Calculated properties

Within WC, B<sub>2</sub>CIr<sub>2</sub>La (space group I4/mmm) is found to have a mean atomic volume of 13.0 Å³ per atom.
CaINSr (space group R-3m) was studied in HSE06, where its mean atomic volume equals 24.8 Å³ per atom.
Within AM05, gamma-N<sub>4</sub>Si<sub>3</sub> (space group Fd-3m) is found to have a mean atomic volume of 8.3 Å³ per atom. In experiments on N4Si3 (P63/m), the volume is 10.40 Å³/atom (295 K, diffraction).
ordered MoSe<sub>1.5</sub>Te<sub>0.5</sub> (space group P-6m2) was studied in SCAN+rVV10, where its mean atomic volume equals 21.7 Å³ per atom.
Within MACE-MPA-0 (machine-learned potential), BeCdSSe (space group P3m1) is found to have a mean atomic volume of 21.5 Å³ per atom.
Within SevenNet-l3i5 (machine-learned potential), N<sub>4</sub>Nb<sub>2</sub>TiZr (space group Pmmm) is found to have a mean atomic volume of 10.9 Å³ per atom.
α-PbO2-type O<sub>2</sub>Ti was studied in PBEsol+U, where its mean atomic volume equals 10.5 Å³ per atom. As measured, O2Ti (P42/mnm) has a volume of 10.39 Å³/atom (diffraction).
BrI<sub>2</sub>K<sub>2</sub>Na (space group Immm) was studied in r2SCAN, where its mean atomic volume equals 38.6 Å³ per atom.
PbTe (space group P6<sub>3</sub>/mmc) ((11-20) biaxial strain, ε = +1.2%) was studied in LC-ωPBE+SOC, where its mean atomic volume equals 34.4 Å³ per atom. Measurements on unstrained PbTe (Fm-3m) find a volume of 33.90 Å³/atom (diffraction).
Within r2SCAN, TaTiSiC3 (space group P3m1) is found to have a mean atomic volume of 12.6 Å³ per atom.
Within r2SCAN+D3(BJ), PoSe<sub>8</sub>Te<sub>3</sub> (space group P2/m) is found to have a mean atomic volume of 28.1 Å³ per atom.
ClCs<sub>2</sub>LiO (space group P4/mmm) was studied in LDA, where its mean atomic volume equals 25.3 Å³ per atom.